{"compound": "tetragonal Ba5As2OSe", "space_group": "P4/mmm", "method": "RS-DDH", "calculated E_gap [eV]": 1.20}
{"compound": "Fe5Pb", "space_group": "P-3m1", "method": "DFT (PBEsol)", "calculated E_gap [eV]": 0.00}
{"compound": "orthorhombic Ir3Ni3Cd2", "space_group": "Pmmm", "method": "r2SCAN+rVV10", "calculated E_gap [eV]": 0.00}
{"compound": "orthorhombic Cs2PbTe2", "space_group": "Ibam", "system": "-1.2% biaxial strain in the (001) plane", "method": "B1WC", "calculated E_gap [eV]": 2.31}
{"compound": "trigonal SrLaZn2Si2", "space_group": "P-3m1", "system": "+2.25% biaxial strain in the (0001) plane, other dimensions held", "method": "hybrid DFT (HSE06)", "calculated E_gap [eV]": 0.00}
{"compound": "monoclinic In2Al4PSb5", "space_group": "Cm", "system": "-2.4% biaxial strain in the (001) plane", "method": "DFT (PBEsol)", "calculated E_gap [eV]": 0.34}
{"compound": "tetragonal MoRh3Al2", "space_group": "P4/mmm", "system": "+1.5% uniaxial strain along [001]", "method": "hybrid DFT (HSE06)", "calculated E_gap [eV]": 0.00}
{"compound": "BaMg2Hg3O6", "space_group": "C2/m", "method": "DFT (PBEsol)", "calculated E_gap [eV]": 2.06}
{"compound": "rhombohedral GaAl4P4As", "space_group": "R3m", "method": "hybrid DFT (HSE06)", "calculated E_gap [eV]": 2.08}
{"compound": "TaP", "space_group": "Fm-3m", "method": "hybrid DFT (HSE06)", "calculated E_gap [eV]": 0.00, "experimental value": "TaP (I41md): band gap 0 eV (metallic, no gap)"}
{"compound": "trigonal Ga2AlNAs2", "space_group": "P3m1", "method": "DFT (LDA)", "calculated E_gap [eV]": 0.00}
{"compound": "monoclinic RaSr4O5", "space_group": "C2/m", "method": "DFT (r2SCAN)", "calculated E_gap [eV]": 3.34}
{"compound": "rhombohedral Hf2MnOs3", "space_group": "R-3m", "system": "on the lattice of Hf2MnFe3", "method": "DFT (PBEsol)", "calculated E_gap [eV]": 0.00}
{"compound": "trigonal Hg2Mg4SeTe5", "space_group": "P3m1", "method": "DFT (PBEsol)", "calculated E_gap [eV]": 0.22}
{"compound": "monoclinic La2Ag2Cu", "space_group": "C2/m", "method": "hybrid DFT (HSE06)", "calculated E_gap [eV]": 0.00}
{"compound": "GaSbSe", "space_group": "Cm", "system": "at 4 GPa", "method": "DFT (LDA)", "calculated E_gap [eV]": 0.72}